DFT results

GeBi2Te4 (R-3m, #166); optB88-vdW; lowest optical phonon at the zone centre (negative if imaginary) 31.90 cm⁻¹
GeC7 (P-43m, #215); PBE+D3(BJ); electron effective mass 0.44 electron masses
Si2CGe (P3m1); DFT-r2SCAN; lowest optical phonon at the zone centre (negative if imaginary) 117.6 cm⁻¹
NbSiC2 (P-4m2, #115); DFT-PBE; lowest optical phonon at the zone centre (negative if imaginary) 194.4 cm⁻¹
rock salt HfN, +2.25% biaxial strain in the (001) plane; DFT-PBE; computed band gap 0.00 eV; vs observed: unstrained HfN (Fm-3m): band gap = 0 eV (a metal, no gap)
Ti2V2Si3Ni (Pm); PET-OMat-S (machine-learned potential); shear modulus (Hill average) 80.49 GPa; Young's modulus (Hill average) 206.8 GPa; Poisson's ratio (Hill average) 0.285; longitudinal speed of sound in a polycrystal 7.252 km/s; transverse speed of sound in a polycrystal 3.979 km/s; elastic Debye temperature 549.2 K
ordered In0.5Ga0.5Te (P3m1, #156); rev-vdW-DF2; lattice constant a 4.228 Å; lattice constant c 25.81 Å; density 5.483 g/cm³; mean distance to the nearest neighbour 2.709 Å; shortest distance from Ga to another atom 2.460 Å
LaFePtGe2 (I-4m2, #119); DFT-PBE; volume 19.1 Å³ per atom
Cd2ZnSSe2 (Cm, #8), -2% biaxial strain in the (100) plane; DFT-PBEsol; energy relative to the unstrained cell 4.892 meV/atom; mean in-plane stress, positive in tension -1.516 GPa
SrO2 (I4/mmm, #139); PBE+D3(BJ); volume 14.0 Å³ per atom; vs observed: volume = 13.76 Å³/atom (diffraction)
HfTaSi4 (F222, #22); DFT-PBE; formation energy -0.49 eV per atom
SiC2 (P-3m1, #164), +0.5% biaxial strain in the (0001) plane; PET-OMAD-S (machine-learned potential); volume 9.1 Å³ per atom
pyrargyrite (Ag3SbS3), -2.4% biaxial strain in the (0001) plane, other dimensions held; DFT-PBEsol; mean distance to the nearest neighbour 2.408 Å; shortest distance from Sb to its first shell of neighbours 2.505 Å; longest distance from Sb to its first shell of neighbours 2.505 Å
GeSb2Se4, two-dimensional (2D) nanosheet; DFT (LDA); mean distance to the nearest neighbour 2.735 Å; height between the outermost atoms 10.19 Å; lattice constant a 3.911 Å; mean distance from the Se site to its first shell of neighbours 2.833 Å
BaPbZr2O6 (Pmm2, #25), -1.5% biaxial strain in the (100) plane; DFT-r2SCAN (remark: doubtful); hole mass (harmonic mean over directions) 1.681 m_e
ZrTe2, two-dimensional (2D) nanosheet, +1% uniaxial strain along a shortest lattice vector; DFT-PBEsol; work function 4.90 eV